Simulation summary

| Crystal | Space group | Case | Functional | Remark | Result | expt. |
|---|---|---|---|---|---|---|
| L10 NiFe | - | at 6 GPa | PBEsol | - | change in volume -2.748 % | - |
| MoVS3Te | - | sheet, -2.4% biaxial strain in its plane | PET-OMat-S (machine-learned potential) | - | energy relative to the unstrained cell 13.58 meV/atom; mean in-plane stress, positive in tension -2.975 N/m | - |
| Au3InSn4 | P-3m1 | -0.75% biaxial strain in the (11-20) plane | PBEsol | - | strain normal to the (11-20) plane 0.952 % | - |
| Fe3CoPdAu | Amm2 | on the lattice of Fe3CoPdNi | PBEsol | - | theoretical band gap 0.00 eV | - |
| CuAu-ordered CuInS2 | P-4m2 | +2% uniaxial strain along [100], other dimensions held | PET-OMAD-S (machine-learned potential) | without LO-TO splitting | highest zone-center phonon frequency 288 cm-1 | unstrained CuInS2 (I-42d): highest zone-centre phonon 328 cm⁻¹ (infrared spectroscopy) |
| tetragonal perovskite PbTiO3 | - | +2% biaxial strain in the (001) plane | PBEsol | doubtful | lattice constant c 4.023 Å; density 8.008 g/cm³; longest distance from Pb to its first shell of neighbours 2.821 Å; strain normal to the (001) plane -3.980 % | unstrained PbTiO3 (P4mm): density 7.9 g/cm³ (single crystal); unstrained PbTiO3 (tetragonal, P4mm): a = 3.904, c = 4.151 Å |
| TaSbO5 | Pm | - | PBE | - | formation energy -2.03 eV/atom | - |
| LaZnSbS | P4/nmm | - | SevenNet-l3i5 (machine-learned potential) | doubtful: it relaxed to a cell whose proportions differ from the given one's by over 8% | bulk modulus 53 GPa | - |
| Ta2W2CN3 | Imm2 | -1.2% uniaxial strain along [100] | SCAN | - | theoretical band gap 0.00 eV | - |
| YGaN2 | P3m1 | - | PBE | doubtful | static dielectric constant 15.1 | - |
| ordered W0.5Mo0.5Se2 | - | atomically thin sheet, +1.2% uniaxial strain in its plane, at right angles to a shortest lattice vector | HSE06 | - | ionization energy 5.63 eV | - |
| TiVO4 | Cmmm | - | PW91 | - | net magnetic moment 0.17 μB/atom | - |
| GeBi2Te4 | R-3m | - | rev-vdW-DF2 | - | theoretical smallest direct gap 0.515 eV | band gap 0.18 eV |
| NaBaZrBiO6 | F-43m | - | AM05 | - | volume 14.4 Å³/atom | - |
| TiNbTa2Si8 | C222 | -3.6% biaxial strain in the (010) plane | PBE | - | density of states within about 0.4 eV of the Fermi level 0.291 states/eV per atom; energy relative to the unstrained cell 59.19 meV/atom; mean in-plane stress, positive in tension -19.19 GPa | - |
| K2MnF4 | I4/mmm | +1.5% uniaxial strain along [110] | SevenNet-l3i5+D3(BJ) (machine-learned potential) | - | energy relative to the unstrained cell 0.519 meV/atom; uniaxial stress, positive in tension 0.657 GPa | - |
| TaVN2 | Pmm2 | - | PW91 | doubtful | density of states within about 0.2 eV of the Fermi level 0.095 states/eV per atom | - |
| Sr2CrCoO6 | P4/mmm | - | LAK | - | density of states within about 0.2 eV of the Fermi level 0.519 states/eV per atom; spin polarisation near the Fermi level 41.09 %; largest spin moment on one atom 2.521 μB | - |
| A15 V3Pb | - | - | MACE-MPA-0 (machine-learned potential) | - | volume 15.7 Å³/atom | volume 15.04 Å³/atom (diffraction) |
| In2GaAl3P6 | Cm | - | r²SCAN+rVV10 | doubtful: it includes the strain energy of another functional's geometry | formation energy -0.54 eV/atom | - |
| ordered In0.5Al0.5P0.75As0.25 | Pm | - | HSE06 | - | theoretical band gap 1.72 eV | - |
| ordered Ga0.5Al0.5P | P-4m2 | +1% biaxial strain in the (001) plane | SevenNet-l3i5 (machine-learned potential) | - | energy relative to the unstrained cell 1.379 meV/atom; mean in-plane stress, positive in tension 1.055 GPa | - |
| Ga3AlP4 | Pmm2 | +3.38% shear strain between [100] and [010] | PBEsol | - | lowest optical phonon at the zone centre (negative if imaginary) 89.38 cm⁻¹; mean electronic relative permittivity 10.06; long-wavelength refractive index (mean over directions) 3.172 | - |
| Sr4As2O | I4/mmm | on the lattice of Ba4As2O | PBEsol | - | mean distance to the nearest neighbour 2.897 Å; mean distance from the Sr site to its 2 nearest neighbours 2.857 Å | - |